We ran SevenNet-l3i5 (machine-learned potential) on ordered Hf₀.₅Ti₀.₅O₂ in I4̄m2, #119 (superlattice, 1/1 stacking) and found that its volume is 13.0 Å³/atom.
We ran PBE on ordered Zn₀.₅Cd₀.₅S in Pmmm, #47 (superlattice, 3/3 stacking) and found that its volume is 18.7 Å³/atom.
We ran WC on Al₂CuNi₂RuTi₂ in P4mm, #99 (superlattice, 2/2 stacking) and found that its volume is 13.1 Å³/atom.
We ran SevenNet-0 (machine-learned potential) on ordered Hf₀.₅Ti₀.₅SiO₄ in Cmmm, #65 (superlattice, 1/1 stacking) and found that its volume is 9.8 Å³/atom.
When Al₂Co₄TiW in P4/mmm, #123 (superlattice, 2/2 stacking) is calculated with PET-OMat-S (machine-learned potential), the volume is 12.7 Å³/atom.
When TiMoSi2 in P-6m2 is calculated with PET-OMAD-S (machine-learned potential), the volume is 14.6 Å³/atom.
We ran PBEsol on LaYAl2O6 in R32 (1 + 1 superlattice) and found that its volume is 10.5 Å³/atom.
When matlockite-type BaBrF in P4/nmm, #129 is calculated with PET-MAD-S 1.6 (machine-learned potential), the volume is 25.5 Å³/atom. When BaBrF (P4/nmm) is measured, the volume is 25.20 Å³/atom (diffraction).
When MoWSi2C4 in P3m1 (2 + 2 superlattice) is calculated with PBEsol, the volume is 11.5 Å³/atom.
When ordered Hf₀.₅Ti₀.₅TaNbC₃ in P3m1, #156 (superlattice, 2/2 stacking) is calculated with PBEsol, the volume is 11.0 Å³/atom.
When rhombohedral perovskite AlBiO₃ is calculated with PBEsol, the volume is 11.0 Å³/atom.
When rutile stannic oxide in P4₂/mnm, #136 is calculated with PBEsol, the volume is 12.1 Å³/atom. Measurements on it find a volume of 11.91 Å³/atom (diffraction).
When SiGeO4 in F-43m (1 + 1 superlattice) is calculated with rigid-ion Morse (force field), the volume is 18.9 Å³/atom.
We ran PBE on MoNi3 in Pmmn and found that its volume is 11.9 Å³/atom. Measurements on it find a volume of 11.90 Å³/atom (diffraction).
We ran PBE on Ti4Al2BiSb in Pmm2 (2 + 2 superlattice) and found that its volume is 18.4 Å³/atom.
We ran PBE on CrMo₂N₄V in P3̄m1, #164 (superlattice, 1/1 stacking) (remark: doubtful) and found that its volume is 9.3 Å³/atom.
We ran LDA on Ge₄LaSr in P6/mmm, #191 (superlattice, 2/2 stacking) and found that its volume is 23.4 Å³/atom.
We ran optB88-vdW on Ge₂PdPt in Pmc2₁, #26 (superlattice, 1/1 stacking) and found that its volume is 17.1 Å³/atom.
We ran MACE-MPA-0 (machine-learned potential) on Hf2PtAl in Pmmm and found that its volume is 18.4 Å³/atom.
When HfPdSi₄TiZr in Pm, #6 (superlattice, 1/1 stacking) is calculated with PET-OMat-S (machine-learned potential), the volume is 16.2 Å³/atom.
When ordered MgS₀.₂₅Se₀.₅Te₀.₂₅ in I4̄2m, #121 is calculated with PBE, the volume is 27.5 Å³/atom.
We ran LDA on A15 AuNb₃ and found that its volume is 17.2 Å³/atom. In the lab, it shows a volume of 17.66 Å³/atom (diffraction).
We ran PET-MAD-S 1.6 (machine-learned potential) on BiCd₂Cl in P6̄m2, #187 and found that its volume is 32.2 Å³/atom.
When Cd₄S₃Se₃Zn₂ in Pm, #6 (superlattice, 1/1 stacking) is calculated with PET-OMAD-S (machine-learned potential), the volume is 24.5 Å³/atom.